First-principles data

ordered Hf0.8Ti0.2Si in Immm, orthorhombic by DFT-LDA → density of states within about 0.2 eV of the Fermi level 0.264 states/eV per atom
VHf7 in P-6m2, hexagonal, +1% biaxial strain in the (0001) plane by GGA-PBEsol (remark: doubtful: the average over energy may be far from the value at the Fermi level itself, and can even change the other way) → density of states within about 0.2 eV of the Fermi level 1.210 states/eV per atom
A15 Nb3Ge in Pm-3n by r²SCAN → density of states within about 0.2 eV of the Fermi level 1.338 states/eV per atom
Al2Ru4NbTi in P4/mmm, tetragonal, -1% biaxial strain in the (001) plane by LAK → density of states within about 0.2 eV of the Fermi level 0.590 states/eV per atom
Al2CuNiRu in I4mm, tetragonal, on the lattice of RuNiAgAl2 by WC → density of states within about 0.2 eV of the Fermi level 0.564 states/eV per atom
Sn3Na in Pm-3m, cubic, +1.2% uniaxial strain along [001] by r²SCAN → density of states within about 0.2 eV of the Fermi level 0.429 states/eV per atom, energy relative to the unstrained cell 0.618 meV/atom, uniaxial stress, positive in tension 0.475 GPa
ordered GeS1.5Se0.5 in P3m1, trigonal, on the lattice of Pt2S3Se by r²SCAN → density of states within about 0.2 eV of the Fermi level 0.110 states/eV per atom
BiAuSe2 in P3m1, trigonal by PBEsol+D3(BJ) → density of states within about 0.2 eV of the Fermi level 0.258 states/eV per atom, mean Fermi velocity 4.460 10⁵ m/s
W6FeNi in Pm-3 by r²SCAN → density of states within about 0.2 eV of the Fermi level 0.758 states/eV per atom, spin polarisation near the Fermi level 2.05 %, largest spin moment on one atom 2.545 μB
fluorite-type CoSi2 in Fm-3m, at 6 GPa by PW91 → density of states within about 0.2 eV of the Fermi level 0.338 states/eV per atom, mean Fermi velocity 7.581 10⁵ m/s
ordered HfTa0.5Nb0.5C2 in C2/m, monoclinic, -1.5% biaxial strain in the (001) plane, other dimensions held by GGA-PBE → density of states within about 0.2 eV of the Fermi level 0.288 states/eV per atom, energy relative to the unstrained cell 12.24 meV/atom, mean in-plane stress, positive in tension -11.39 GPa
ordered Sn0.1Si0.4Ge0.5 in R3m, rhombohedral, -2.25% biaxial strain in the (0001) plane, other dimensions held by GGA-PBEsol → density of states within about 0.2 eV of the Fermi level 0.094 states/eV per atom, energy relative to the unstrained cell 13.78 meV/atom, mean in-plane stress, positive in tension -4.401 GPa
NiPtFe in P3m1, trigonal, -0.5% biaxial strain in the (0001) plane by GGA-PBEsol → density of states within about 0.2 eV of the Fermi level 0.867 states/eV per atom, mean Fermi velocity 4.051 10⁵ m/s, spin polarisation near the Fermi level -57.88 %, largest spin moment on one atom 2.830 μB
TiTaCoAl in Pmmm, +3.38% shear strain between [001] and [100] by GGA-PBEsol → density of states within about 0.2 eV of the Fermi level 1.046 states/eV per atom, mean Fermi velocity 3.374 10⁵ m/s
Hg2NF in R3m, rhombohedral by GGA-PBE → density of states within about 0.2 eV of the Fermi level 0.291 states/eV per atom, mean Fermi velocity 2.662 10⁵ m/s
MoV2TaS6 in R3, rhombohedral by GGA-PBEsol (remark: doubtful) → density of states within about 0.2 eV of the Fermi level 0.620 states/eV per atom, spin polarisation near the Fermi level 15.10 %, largest spin moment on one atom 1.523 μB
NbTa3HfC5 in I4mm, tetragonal, -0.75% biaxial strain in the (100) plane by GGA-PBEsol → density of states within about 0.2 eV of the Fermi level 0.305 states/eV per atom, energy relative to the unstrained cell 2.724 meV/atom, mean in-plane stress, positive in tension -5.187 GPa
CsCl-type CuZr, +1.5% biaxial strain in the (001) plane by r²SCAN → density of states within about 0.2 eV of the Fermi level 1.382 states/eV per atom, mean Fermi velocity 2.924 10⁵ m/s, energy relative to the unstrained cell 1.081 meV/atom, mean in-plane stress, positive in tension 0.928 GPa
FeSi-type AlPt by r2SCAN+SOC → density of states within about 0.2 eV of the Fermi level 0.155 states/eV per atom
Ni by GGA-PBEsol → density of states within about 0.2 eV of the Fermi level 1.663 states/eV per atom, mean Fermi velocity 2.837 10⁵ m/s, spin polarisation near the Fermi level -79.29 %, shear modulus (Hill average) 106.2 GPa, Young's modulus (Hill average) 275.6 GPa, elastic constant C11 315.7 GPa [observed: shear modulus 80 GPa, Young's modulus 207 GPa (bulk), C11 250.8 GPa (10 MHz pulse-echo)]
Li2AuAgZn2 in P-6m2 by GGA-PBEsol → density of states within about 0.2 eV of the Fermi level 0.326 states/eV per atom
Bi3AlSc2 in P-6m2, hexagonal, on the lattice of Sc2AlSb3 by PW91 → density of states within about 0.2 eV of the Fermi level 0.313 states/eV per atom
Zr2TaC2N in P3m1, trigonal, on the lattice of HfZr2C2N by GGA-PBEsol → density of states within about 0.2 eV of the Fermi level 0.311 states/eV per atom, Drude plasma energy (mean over directions) 5.155 eV, Drude plasma energy (in the basal plane) 5.386 eV, Drude plasma energy (along c) 4.657 eV, resistivity times mean free path, ρλ (mean over directions) 12.05 10⁻¹⁶ Ω m², resistivity times mean free path, ρλ (in the basal plane) 11.06 10⁻¹⁶ Ω m²
WTaSe2Te2 in P3m1, trigonal, +3% biaxial strain in the (0001) plane by rSCAN → density of states within about 0.2 eV of the Fermi level 0.489 states/eV per atom
IrRu3 in Pm-3m by r²SCAN → density of states within about 0.2 eV of the Fermi level 0.892 states/eV per atom, mean Fermi velocity 6.854 10⁵ m/s
NiFe3B2 in Fmm2, orthorhombic, -3% uniaxial strain along [001] by DFT-LDA → density of states within about 0.2 eV of the Fermi level 0.841 states/eV per atom, spin polarisation near the Fermi level -24.21 %, largest spin moment on one atom 1.941 μB
SbTaBi2I2 in P-6m2 by PW91 → density of states within about 0.2 eV of the Fermi level 0.667 states/eV per atom
PtTiSiGe in Pmn21, orthorhombic, +2% uniaxial strain along [100] by GGA-PBE (remark: doubtful: the average over energy may be far from the value at the Fermi level itself, and can even change the other way) → density of states within about 0.2 eV of the Fermi level 0.404 states/eV per atom
TaTiBa2O6 in P4/mmm, tetragonal, +2.4% uniaxial strain along [001] by revPBE → density of states within about 0.2 eV of the Fermi level 0.268 states/eV per atom, energy relative to the unstrained cell 4.828 meV/atom, uniaxial stress, positive in tension 4.266 GPa
ordered In0.75Ga0.25P in Pmmm, orthorhombic by LAK → density of states within about 0.2 eV of the Fermi level 0.333 states/eV per atom
ordered Ta0.5Nb0.5C in P-6m2, hexagonal, +1.5% biaxial strain in the (0001) plane, other dimensions held by RPBE → density of states within about 0.2 eV of the Fermi level 0.866 states/eV per atom
NbC in F-43m, cubic, +1.5% uniaxial strain along [111] by GGA-PBEsol → density of states within about 0.2 eV of the Fermi level 0.494 states/eV per atom, mean Fermi velocity 5.404 10⁵ m/s, energy relative to the unstrained cell 1.871 meV/atom, uniaxial stress, positive in tension 3.058 GPa